First-principles data

| crystal | symmetry | case | measured | method | remark | electron affinity [eV] |
|---|---|---|---|---|---|---|
| double perovskite barium dysprosium niobate | - | (100) slab, outermost layer O, subsurface 2 Ba, from the bulk band edges | - | r2SCAN meta-GGA | 4f levels left out | 0.79 |
| zirconium diselenide (ZrSe2) | R-3m | (0001) slab, outermost layer Se, subsurface Zr, from the bulk band edges | ZrSe2 (P-3m1): electron affinity = 5.02 eV ((001) face, photoemission threshold minus known band gap) | HSE06 hybrid DFT | - | 5.23 |
| Ca2InRhO6 | P21/c | (10-1) surface, ending in O over O, O and Ca2InRh, from the bulk band edges | - | HSE06 hybrid DFT | - | 5.10 |
| Cu2CdSnSeS3 | Cm | (20-1) slab, outermost layer Cu2SeS, subsurface CdSnS2, from the bulk band edges | - | r2SCAN meta-GGA | - | 5.43 |
| LaCuTeS | P21/c | (011) slab, outermost layer Te, subsurface La, from the bulk band edges | - | HSE06 hybrid DFT | - | 3.25 |
| FeSi64 | P-43m | (110) surface, ending in 16 Si over 16 Si and FeSi16, from the bulk band edges | - | r2SCAN meta-GGA | - | 4.54 |
| distorted infinite-layer CaFeO2 | - | (001) slab, outermost layer Ca, subsurface 2 O, from the bulk band edges | - | HSE06 hybrid DFT | - | -0.24 |
| gamma-TCP | - | (01-12) slab, outermost layer O, subsurface Ca, O and P, from the bulk band edges | - | r2SCAN meta-GGA | - | 0.74 |
| Ba4Ga2O7 | P21/c | (010) surface, ending in Ba over Ba2O, from the bulk band edges | - | HSE06 hybrid DFT | - | -0.46 |
| MgCuP | Pnma | (210) slab, outermost layer P, subsurface Mg, from the bulk band edges | - | HSE06 hybrid DFT | - | 3.77 |
| Be2Sn2AsP3 | C2 | (100) surface, ending in half a plane of P over BeSn, from the bulk band edges | - | r2SCAN meta-GGA | - | 4.35 |
| InGaAlSb3 | Imm2 | (001) slab, outermost layer half a plane of In, subsurface Sb and Ga, from the bulk band edges | - | HSE06 hybrid DFT | - | 3.55 |
| wolframite nickel(II) tungstate | - | (110) slab, outermost layer O, subsurface O, from the bulk band edges | - | r²SCAN+U | - | 5.38 |
| YIrO4 | P21/c | (10-1) surface, ending in half a plane of O over half a plane of O and O, from the bulk band edges | - | HSE06 hybrid DFT | - | 4.96 |
| Na2CdCl4 | Pbam | (110) surface, ending in Na over Cl, from the bulk band edges | - | HSE06 hybrid DFT | - | 2.54 |
| CaFe2Sb2(PO4)6 | R-3 | (10-14) surface, ending in half a plane of O over 2 O and FeSb, from the bulk band edges | - | r²SCAN+U | - | 4.80 |
| Ca2ScSbO6 | P21/c | (10-1) slab, outermost layer O, subsurface O and O, from the bulk band edges | - | HSE06 hybrid DFT | - | 1.65 |
| demartinite (potassium fluorosilicate) | - | (11-20) slab, outermost layer 2 F, subsurface K2SiF2, from the bulk band edges | - | HSE06 hybrid DFT | - | 0.21 |
| C11H18CdO10 | P-1 | (100) slab, outermost layer O (out of H2O), subsurface H (out of CH2), H (out of HO), CO2 (out of CHO2), H (out of CHO2), O (out of HO), CH (out of CH2), 2 H (out of H2O) and 2 C, from the bulk band edges | - | HSE06 hybrid DFT | - | 1.61 |
| Sm(SeO3)Cl | Pnma | (101) slab, outermost layer O, subsurface Se, from the bulk band edges | - | r2SCAN meta-GGA | 4f levels left out | 2.83 |
| Sr2Bi2O5 | P21/m | (101) surface, ending in Bi over O (out of SrO), 2 O, Bi, Sr (out of SrO), Sr and 2 O, from the bulk band edges | - | r2SCAN meta-GGA | - | 3.03 |
| C6H4AgN5 | P-1 | (011) slab, outermost layer H, subsurface CH, CH, C and CN, from the bulk band edges | - | r²SCAN+rVV10 | - | 2.52 |
| YSc3O6 | Ia-3 | (110) slab, outermost layer O, subsurface ScO, O and 2 Y, from the bulk band edges | - | r2SCAN meta-GGA | - | 1.03 |
| CaAgPO4 | Cmcm | (112) slab, outermost layer O, subsurface O, from the bulk band edges | - | r2SCAN meta-GGA | - | 3.19 |
| Ba2ZnTeO6 | Fm-3m | (100) slab, outermost layer half a plane of Ba, subsurface O, from the bulk band edges | - | r2SCAN meta-GGA | - | 2.73 |
| Er6CoBr10 | P-1 | (001) surface, ending in Br over Br and Br, from the bulk band edges | - | r²SCAN+rVV10 | 4f levels left out | 3.84 |
| BaMg2Sb2 | P-3m1 | (10-10) slab, outermost layer half a plane of Ba, subsurface MgSb, from the bulk band edges | - | r²SCAN+rVV10 | - | 1.93 |
| TTCP (TTCP) | - | (001) slab, outermost layer half a plane of Ca2O6, subsurface O, from the bulk band edges | - | HSE06 hybrid DFT | - | 0.33 |
| cobalt dioxide (CoO2) | C2/m | (001) slab, outermost layer O, subsurface Co, from the bulk band edges | - | r²SCAN+U+rVV10 | - | 7.17 |
| scandia (Sc2O3) | R-3c | (01-12) slab, outermost layer O, subsurface Sc, from the bulk band edges | - | HSE06 hybrid DFT | - | 0.63 |
| Cu2MgGeSe4 | I-42m | (101) slab, outermost layer half a plane of Mg, subsurface Se, from the bulk band edges | - | r2SCAN meta-GGA | - | 4.73 |
| TbBi2O4Br | P4/mmm | (114) slab, outermost layer BiO2, subsurface TbBr, from the bulk band edges | - | HSE06 hybrid DFT | 4f levels left out | 3.79 |